Simulation summary

| Crystal | Space group | System | Method | Remark | Result | lab value |
|---|---|---|---|---|---|---|
| BaCu₂GeS₄ | I4̄2m | - | DFT (r2SCAN) | - | density 4.50 g cm⁻³; cohesive energy (E_coh) 4.10 eV atom⁻¹ | BaCu2GeS4 (trigonal): density 4.32 g/cm³ (directly measured, not X-ray) |
| NdSbO₄ | P2₁/c | - | the study of doping limits (r²SCAN, against HSE06's band edges) | - | n-type Fermi-level pinning position below the conduction band edge -0.32 eV | - |
| BaZnB₂O₅ | C2 | (001)-oriented surface | DFT (r2SCAN) | may be polar | E_surf 1.43 J/m2 | - |
| La₄PbSb₂ | I4̄2d | (301)-oriented surface | r²SCAN+rVV10 | - | E_surf 0.97 J/m2 | - |
| ScMo₂O₆ | P2₁ | - | r²SCAN+U | - | modulus of rigidity (G) 96 GPa; tensile modulus 250 GPa | - |
| zincblende CdTe | - | (110)-oriented surface | DFT (r2SCAN) | - | VBM depth below vacuum 5.52 eV | ionisation energy 5.8 eV ((110) face) |
| BaVWO₆ | C2/c | - | r²SCAN+U | - | ΔH_f -2.65 eV atom⁻¹ | - |
| TiTaNi₆ | P6̄m2 | - | DFT (r2SCAN) | - | bulk modulus K 230 GPa | - |
| arsenopyrite-type RuSbS | - | (010)-oriented surface | r²SCAN+rVV10 | - | VBM depth below vacuum 4.89 eV | - |
| VSi₂ | Cmcm | - | DFT (r2SCAN) | - | bulk modulus K 161 GPa | VSi2 (P6222): bulk modulus 167.2 GPa (single crystal, Hill average of measured single-crystal elastic constants) |
| Nb₂V₂C₃ | C2/m | dilute limit of Se doping | DFT (r2SCAN) | - | Se solution enthalpy 2.37 eV; ΔH_sol(Se) at saturation 4.16 eV; ΔV_rel(Se) 9.6 Å³ | - |
| MgZnS₂ | P4̄m2 | interstitial H (Hᵢ) | the study of a defect (r²SCAN, against HSE06's band edges) | - | E_form (mid-gap Fermi level, growth conditions favoring the defect) 1.80 eV | - |